Calculated properties

CoSeS (space group P2$_{1}$3) by PBE → K$_{0}$ 111 GPa
InTaS$_{3}$I (space group Pca2$_{1}$) by r2SCAN+rVV10 (remark: the magnetic order is undecided) → maximum local magnetic moment 0.29 μ_B, magnetization 0.04 T, magnitude of the spin polarisation of the Fermi-level density of states 56 %
LuO(OH) (space group Pnma) by PBEsol → net spin moment 0.00 μB per atom
KDy2NiO5 (space group P21/c) by r2SCAN+U (remark: 4f moments left out; the magnetic order is undecided) → maximum local magnetic moment 0.82 μ_B, magnetization 0.00 T, energy change from FM to the most stable non-FM ordering -0.3 meV per magnetic atom
Sr$_{3}$SbBr$_{3}$ (space group I4$_{1}$32) by HSEsol → ΔE$_{f}$ -1.95 eV per atom
CsCu2As (space group Fd-3m) by r2SCAN+rVV10 → calculated density 4.12 g/cm^3, decomposition energy ΔE$_{d}$ (compound minus competing phases) 272 meV per atom, energy of cohesion 3.06 eV per atom
CrCl3 (space group C2/m) by r2SCAN+rVV10 → calculated density 2.96 g/cm^3, decomposition energy ΔE$_{d}$ (compound minus competing phases) -301 meV per atom, energy of cohesion 3.51 eV per atom [experiment: CrCl3 (phase not stated): density 2.8 g/cm³, cohesive energy 3.19 eV per atom (heats of formation)]
Hg$_{3}$S$_{2}$Cl$_{2}$ (space group Cmcm) by HSE06 → computed direct gap E$_{g}$^dir 3.00 eV [experiment: Hg3S2Cl2 (Pm-3n): band gap 2.56 eV (powder, 295 K, diffuse reflectance)]
K3CrF6 (space group Fm-3m) by r2SCAN+U → calculated density 2.84 g/cm^3, decomposition energy ΔE$_{d}$ (compound minus competing phases) 28 meV per atom
strontium iron iridium oxide Sr$_{4}$FeIrO$_{8}$ (space group Cmmm) by r²SCAN → average volume per atom 13.8 Å³/atom
rubidium silver mercury telluride RbAgHgTe$_{2}$ (space group I-4m2) by HSE06 → computed direct gap E$_{g}$^dir 0.98 eV
α-Ga$_{2}$O$_{3}$ (space group R-3c) by PBE → calculated density 6.19 g/cm^3, decomposition energy ΔE$_{d}$ (compound minus competing phases) 30 meV per atom, energy of cohesion 4.72 eV per atom [experiment: density 6.44 g/cm³ (α, X-ray density); Ga2O3 (C2/m): cohesive energy 4.94 eV per atom (heats of formation)]
yttrium magnesium sulfide Y$_{2}$Mg$_{7}$S$_{10}$ (space group Cm) by HSE06 → net spin moment 0.00 μB per atom
TcI$_{2}$Cl$_{2}$ (space group P2/c) by r²SCAN → ΔE$_{f}$ -0.60 eV per atom
lithium cadmium iodide Li$_{2}$CdI$_{4}$ (space group I-42m) by HSEsol → computed direct gap E$_{g}$^dir 4.01 eV, calculated density 4.15 g/cm^3, decomposition energy ΔE$_{d}$ (compound minus competing phases) 4 meV per atom
rubidium lithium neodymium hydride Rb$_{2}$LiNdH$_{5}$ (space group P4/nmm) by PBE → calculated density 3.43 g/cm^3, decomposition energy ΔE$_{d}$ (compound minus competing phases) 23 meV per atom, DOS(E$_{F}$) 0.11 per eV per atom
RbAu3S2 (space group P-3m1) by r²SCAN → average volume per atom 28.2 Å³/atom
potassium calcium hydride KCaH$_{3}$ (space group Pnma) by PBE → ΔE$_{f}$ -0.38 eV per atom
NaCrP$_{2}$S$_{6}$ (space group C2/c) by r2SCAN+rVV10 → ΔE$_{f}$ -0.69 eV per atom
Ca2MnAs2 (space group Ibam) by PBE → maximum local magnetic moment 3.41 μ_B, magnetization 0.00 T, energy change from FM to the most stable non-FM ordering -429 meV per magnetic atom
cesium magnesium aluminum fluoride CsMgAlF$_{6}$ (space group Imma) by r2SCAN0 → computed direct gap E$_{g}$^dir 10.96 eV, calculated density 3.97 g/cm^3, decomposition energy ΔE$_{d}$ (compound minus competing phases) -44 meV per atom
CO$_{2}$ (space group Cmce) by HSE06 → computed band gap 8.44 eV
Ra2NiPoO6 (space group R-3m) by r2SCAN+U → computed band gap 1.10 eV
In2SiCl6 (space group Fm-3m) by HSE06 → computed band gap 2.93 eV
OsAl intermetallic (space group Pm-3m) by r²SCAN → calculated density 13.40 g/cm^3, decomposition energy ΔE$_{d}$ (compound minus competing phases) 30 meV per atom, energy of cohesion 6.30 eV per atom, DOS(E$_{F}$) 0.62 per eV per atom [experiment: density 13.288 g/cm³ (X-ray)]
magnesium titanium vanadium nitride Mg$_{3}$Ti$_{4}$V$_{2}$N$_{9}$ (space group I4$_{1}$/a) by r²SCAN → average volume per atom 9.5 Å³/atom
Li3Ca2Mg (space group P63/mmc) by PBE → ΔE$_{f}$ -0.05 eV per atom
sodium iron oxide Na$_{3}$Fe$_{4}$O$_{8}$ (space group P1) by r2SCAN+rVV10 → ΔE$_{f}$ -1.68 eV per atom
silver fluoride AgF (space group R-3m) by r²SCAN → computed band gap 0.00 eV [experiment: AgF (Fm-3m): band gap 2.8 eV]
TiNb$_{2}$Ni$_{9}$ intermetallic (space group I4/mmm) by r²SCAN → calculated density 8.89 g/cm^3, decomposition energy ΔE$_{d}$ (compound minus competing phases) 24 meV per atom, energy of cohesion 5.27 eV per atom, DOS(E$_{F}$) 0.43 per eV per atom
wurtzite MgO (space group P6$_{3}$mc) by r²SCAN → average volume per atom 11.8 Å³/atom [experiment: MgO (Fm-3m): volume 9.33 Å³/atom (298 K, diffraction)]
tetragonal LaVO$_{4}$ (space group I4$_{1}$/amd), element: Li by r²SCAN → average binding energy of interstitial Li 1.26 eV per atom, average lithium insertion voltage 1.26 V, ΔV/V$_{0}$ on Li insertion 3.7 %, moles of Li atoms taken up per mole of host formula units 1, energy above the convex hull of competing phases when fully loaded with lithium 68 meV per atom